1. AuCu (Pmmn): r2SCAN+SOC (remark: doubtful: it relaxed to a cell whose proportions differ from the given one's by over 8%) volume 14.6 Å³ per atom; vs experiment: AuCu (P4/mmm): volume 14.39 Å³/atom (diffraction)
2. zinc-blende AlAs (F-43m), +3% uniaxial strain along [110]: optB88-vdW energy relative to the unstrained cell 6.549 meV/atom, uniaxial stress, positive in tension 2.963 GPa
3. NbAs (P4/nmm): r2SCAN meta-GGA density of states within about 0.2 eV of the Fermi level 0.414 states/eV per atom, mean Fermi velocity 3.789 10⁵ m/s, Drude plasma energy (mean over directions) 3.991 eV, Drude plasma energy (in the basal plane) 4.571 eV, Drude plasma energy (along c) 2.446 eV, resistivity times mean free path, ρλ (mean over directions) 17.45 10⁻¹⁶ Ω m²
4. Ba2HfZrN4 (I-4): PET-OMAD-S (machine-learned potential) volume 18.9 Å³ per atom
5. Al3AsSb2 (P-3m1): OFR2 formation energy -0.07 eV per atom
6. SrAl2O4 (Pnma), at 10 GPa: rigid-ion Morse (force field) volume 9.7 Å³ per atom; vs experiment: SrAl2O4 (P21) at ambient pressure: volume 13.71 Å³/atom (diffraction)
7. TiO2 (Pmn21), cell parameters taken from HfO2: r2SCAN meta-GGA computed smallest direct gap 2.429 eV; vs experiment: unstrained TiO2 (anatase, I41/amd): smallest direct gap 3.5 eV
8. FrKI2 (R-3m), (0001)-plane biaxial strain: +3%: DD-r2SCANH computed smallest direct gap 6.084 eV
9. SiO2 (C2), (010)-plane biaxial strain: -0.8%: HSE06 hybrid DFT (remark: without LO-TO splitting) highest zone-center phonon 1236 cm⁻¹; vs experiment: unstrained SiO2 (rutile (stishovite), P42/mnm): highest zone-centre phonon 967 cm⁻¹ (Raman scattering)
10. TiPtSi (F-43m), P = 3 GPa: TM computed smallest direct gap 1.907 eV
11. L12 CrPt3 (Pm-3m): DFT (PBEsol) volume 14.4 Å³ per atom; vs experiment: volume 14.52 Å³/atom (diffraction)
12. Zr2TiOs3 (P-3m1): PET-OMAD-S (machine-learned potential) bulk modulus 214 GPa
13. ZrTi2PdO (I4/mcm): SevenNet-l3i5 (machine-learned potential) volume 14.9 Å³ per atom
14. Li2BaTe2 (P-3m1): DFT (PBEsol) (remark: without LO-TO splitting) highest zone-center phonon 313 cm⁻¹
15. Al3BN4 (P-43m): rev-vdW-DF2 formation energy -1.33 eV per atom
16. KLiCdS2 (P2/c): DFT-LDA volume 23.8 Å³ per atom